{"compound": "ZnCu3S4", "space_group": "P3m1", "method": "MACE-MPA-0 (machine-learned potential)", "incompressibility [GPa]": 73}
{"compound": "PbHfSiGeO8", "space_group": "Imm2", "method": "SevenNet-0 (machine-learned potential)", "incompressibility [GPa]": 190}
{"compound": "MoNbTaC3", "space_group": "Imm2", "method": "PET-OMat-S (machine-learned potential)", "incompressibility [GPa]": 301}
{"compound": "B1 ZnO", "method": "SevenNet-l3i5+D3(BJ) (machine-learned potential)", "incompressibility [GPa]": 179, "experimental value": "bulk modulus 202.5 GPa (powder, 300 K, high-pressure X-ray diffraction)"}
{"compound": "Ti3TaC4", "space_group": "Pm-3m", "method": "DFT (PBE)", "incompressibility [GPa]": 271}
{"compound": "VW3S8", "space_group": "Pmm2", "method": "GFN1-xTB (tight binding)", "incompressibility [GPa]": 55}
{"compound": "Rh2Sb", "space_group": "Fm-3m", "method": "vdW-DF-cx", "incompressibility [GPa]": 163}
{"compound": "AlInFe4B4", "space_group": "Cmmm", "method": "PET-OMat-S (machine-learned potential)", "remark": "not the ground state", "incompressibility [GPa]": 182}
{"compound": "fcc Cu", "method": "PBE+D3", "remark": "doubtful", "incompressibility [GPa]": 164, "experimental value": "bulk modulus 142 GPa (isothermal)"}
{"compound": "rock-salt SnS", "method": "DFT (PBEsol)", "incompressibility [GPa]": 62, "experimental value": "SnS (Pnma): bulk modulus 36.6 GPa (synchrotron powder XRD under pressure)"}
{"compound": "cassiterite (SnO2)", "method": "DFT (PBEsol)", "incompressibility [GPa]": 191, "experimental value": "bulk modulus 212.3 GPa (single crystal, 298 K, ultrasonic pulse superposition)"}
{"compound": "B2NAs", "space_group": "P3m1", "system": "on the lattice of B2NP", "method": "DFT-LDA", "incompressibility [GPa]": 281}